crystal & space group & system & method & calculated band gap E$_g$ [eV] & expt. \\
\hline
Ga$_4$Sb$_3$Bi & Cc & - & vdW-DF2 & 0.00 & - \\
SrCaTi2O6 & P4/mmm & - & revPBE & 1.84 & - \\
LaScO$_3$ & P3m1 & - & GW (G0W0 from PBE) & 5.29 & LaScO3 (Pnma): band gap = 6.0 eV (onset of optical conductivity) \\
InTe & P6$_3$/mmc & - & PBE+D3(BJ) & 0.26 & InTe (P63/mmc): band gap = 2.1 eV (film, 1 layer, scanning tunnelling spectroscopy) \\
LaYAl$_2$O$_6$ & P4/mmm & +3% biaxial strain in the (001) plane & GW (G0W0 from PBE) & 4.01 & - \\
AgZn & Pm-3m & on the lattice of CuZn & PBE & 0.00 & unstrained AgZn (phase not stated): band gap = 0 eV (metallic, no gap) \\
TiMo$_3$S$_7$Se & P3m1 & - & LDA & 0.00 & - \\
gamma-LiAlO$_2$ & - & +0.8% biaxial strain in the (001) plane & PBE0@PBE & 7.14 & - \\